PBE run on C (Fd-3m, no. 227) finished: VRH Poisson's ratio = 0.074, empirical-model Hv = 77.94 GPa, polycrystalline longitudinal sound velocity = 17.92 km/s, transverse wave speed c_T in a polycrystalline solid = 12.15 km/s, Debye temperature from elastic constants = 2208 K [expt.: Poisson's ratio = 0.07 (diamond, indenter), Vickers hardness = 7000 kgf/mm² (diamond), longitudinal speed of sound = 18000 m/s (diamond, average value), transverse speed of sound = 12300 m/s (diamond), Debye temperature = 2230 K (compiled low-temperature limit)]